Formula  Symmetry  Case  Functional  Remark  Result  expt.
TiMo3  Immm  -  r2SCAN  -  lattice constant a 4.442 Å; lattice constant b 4.450 Å; lattice constant c 6.293 Å; density 8.963 g/cm³; mean distance to the nearest neighbour 2.721 Å; mean distance from Ti to its 8 nearest neighbours 2.723 Å  -
AgCaISe  R-3m  -  LDA  without LO-TO splitting  highest zone-center phonon 244 cm-1  -
lithium aluminium oxide (LiAlO2)  P3m1  -  r2SCAN  -  volume 8.6 Å³/atom  LiAlO2 (P41212): volume 10.43 Å³/atom (345 K, diffraction)
Br6KNaTe  P312  +1% uniaxial strain along [11-20]  B3PW91  -  calculated band gap 3.70 eV  -